Q: What does r²SCAN0 give for palladium?
A: The unit-cell parameter a is 3.898 Å.
Experiment gives Pd (Fm-3m) a = 3.89 Å (cubic).

Task: estimate the PBE0 result for alpha-sodium tetrathioantimonate.
Answer: unit-cell parameter a 7.172 Å and lattice constant c 7.340 Å
Experiment gives Na3SbS4 (P-421c) a = 7.167, c = 7.299 Å (298 K, powder XRD).

Task: estimate the r²SCAN result for CaTe2O5 in P21/c.
Answer: unit-cell parameter a 9.469 Å, lattice parameter b 5.735 Å, lattice constant c 11.093 Å and β 114.76 degrees

Q: What does PBEsol give for NaB15 in Imma?
A: The unit-cell parameter a is 5.815 Å, the lattice parameter b is 10.262 Å and the lattice constant c is 8.363 Å.
Measurements on it find a = 5.847, b = 10.298, c = 8.415 Å (diffraction, on the paper's own axes).

Q: What does vdW-DF-cx give for senarmontite (antimony sesquioxide)?
A: The unit-cell parameter a is 11.055 Å.
As measured, it has a = 11.152 Å (senarmontite, cubic, 299 K).

Q: What does PBEsol give for CsLiSO4 in Pnma?
A: The unit-cell parameter a is 8.667 Å, the lattice parameter b is 5.447 Å and the lattice constant c is 9.566 Å.
When it is measured, a = 8.82, b = 5.456, c = 9.456 Å (diffraction, on the paper's own axes).

Q: What does r²SCAN give for Cs<sub>3</sub>Nb<sub>2</sub>AsSe<sub>11</sub> in Cc?
A: The unit-cell parameter a is 15.456 Å, the lattice parameter b is 14.137 Å, the lattice constant c is 10.353 Å and the β is 97.60 degrees.

Q: What does vdW-DF2 give for hcp elemental thallium?
A: The unit-cell parameter a is 3.765 Å and the lattice constant c is 5.926 Å.
In experiments on it, a = 3.46 Å (hex).

Task: estimate the SCAN result for chalcopyrite zinc germanium diarsenide.
Answer: unit-cell parameter a 5.658 Å and lattice constant c 11.187 Å
Experimentally, ZnGeAs2 (I-42d) has a = 5.672, c = 11.153 Å (chalcopyrite, 298 K).

Q: What does r²SCAN give for full-Heusler Ru<sub>2</sub>MnSi?
A: The unit-cell parameter a is 5.882 Å.
In experiments on it, a = 5.887 Å (powder).

Task: estimate the revPBE+D3 result for NaIn(TeO<sub>3</sub>)<sub>2</sub> in Pbca.
Answer: unit-cell parameter a 8.157 Å, lattice parameter b 13.672 Å and lattice constant c 10.794 Å
In experiments on NaIn(TeO3)2 (Pbca), a = 8.265, b = 13.568, c = 10.673 Å (298 K, diffraction, on the paper's own axes).

Task: estimate the BEEF-vdW result for α-hexaboron monoxide.
Answer: unit-cell parameter a 5.397 Å and lattice constant c 12.318 Å
When B6O (R-3m) is measured, a = 5.385, c = 12.32 Å (rhombohedral, alpha-boron related, hexagonal setting, powder X-ray diffraction).

Task: estimate the r²SCAN result for ZrSiS in P4/nmm.
Answer: unit-cell parameter a 3.549 Å and lattice constant c 8.145 Å
In experiments on it, a = 3.544 Å (tetragonal).

Q: What does vdW-DF3-opt2 give for CsCl-type ScRh?
A: The unit-cell parameter a is 3.200 Å.
Experimentally, ScRh (Pm-3m) has a = 3.206 Å (CsCl type).

Q: What does AM05 give for alpha-BeCl2 in Ibam (remark: it relaxed far from the starting structure)?
A: The unit-cell parameter a is 7.970 Å, the lattice parameter b is 14.562 Å and the lattice constant c is 5.219 Å.
When it is measured, a = 5.285, b = 9.807, c = 5.227 Å (diffraction, on the paper's own axes).

Q: What does rev-vdW-DF2 give for aluminium oxide hydroxide in Pmn2<sub>1</sub>?
A: The unit-cell parameter a is 2.852 Å, the lattice parameter b is 4.235 Å and the lattice constant c is 4.740 Å.
When it is measured, a = 2.832, b = 4.224, c = 4.713 Å (diffraction, on the paper's own axes).